Calculated properties

We ran r2SCAN+D3(BJ) on the (101̄1) facet of ilmenite-type LiNbO₃ (thickness t = 8.7 Å) and found that its surface energy γ is 1.07 J/m^2. When a neutral Rh-on-Ir antisite (Rh_Ir) (site 1 of 2) in rhodium iridium oxide RhIr₃O₈ (Cmmm, #65) (24-atom cell, chemical potentials of the pure elements) is calculated with LDA (remark: doubtful), the ΔE_f is -0.05 eV. Measurements on Mg0.5Zn0.5O (alloy, P63mc) find a band gap of 4.5 eV (film). When the (101̄0) facet of ordered Mg₀.₅Zn₀.₅O (R3̄m, #166) (thickness t = 4.3 Å) is calculated with HSE06@PBE, the theoretical band gap is 2.52 eV. When a neutral Sb vacancy (V_Sb) (site 1 of 3) in Al₃AsSb₂ (P4̄m2, #115) (simulation box of 24 atoms) is calculated with PBE, the average displacement of first-nearest-neighbor atoms away from the defect site is -0.268 Å and the maximum host-atom displacement is 1.103 Å. We ran LDA on a substitutional Mg impurity at the Ga site (Mg_Ga) in In₂GaAs₂Sb (P3m1, #156) (substituted fraction x = 1/4) and found that its substitution energy E_sub is -0.43 eV. We ran PBE on a substitutional vanadium impurity at the Sb site in TaSbO₅ (Amm2, #38) (substituted fraction x = 1/4) (remark: doubtful) and found that its substitution energy E_sub is -3.21 eV. When a neutral O vacancy in alpha-cristobalite SiO2 (P41212) (24-atom cell, Si-rich) is calculated with LDA (remark: doubtful: the cell isn't fully relaxed), the ΔE_f is 0.93 eV. We ran PBEsol+D3(BJ) on the (100) facet of β-Ga₂O₃ (C2/m, #12) (thickness t = 17.9 Å) (remark: doubtful: it includes the strain energy of another functional's geometry) and found that its surface energy γ is 1.01 J/m^2. When the palladium nickel germanide PdNiGe₂ (Pmn2₁, #31) is calculated with PBE, the a is 3.567 Å, the cell length b is 5.618 Å, the lattice parameter c is 6.085 Å, the crystal density is 8.454 g/cm³, the mean distance to the closest neighbouring atom is 2.438 Å and the shortest interatomic contact is 2.428 Å. We ran PBE on a substitutional O impurity at the N site (O_N) (next to 3 Ta and 3 W) in tantalum tungsten nitride Ta₃WN₄ (P6̄m2, #187) (25% O-doped) (remark: doubtful: the result may have an error that comes from the set-up or the analysis) and found that its average distance from the dopant site to its 6 nearest neighbors is 2.475 Å. When the (110) facet of tungsten molybdenum silicide W₂MoSi₆ (Fmmm, #69) (thickness t = 3.9 Å) is calculated with PBE (remark: doubtful: it includes the strain energy of another functional's geometry), the surface energy γ is 2.60 J/m^2. When a substitutional Sr impurity at the La site (Sr_La) in hexagonal La₂O₃ (P3̄m1, #164) (substituted fraction x = 1/12) is calculated with r²SCAN, the substitution energy E_sub is 4.12 eV.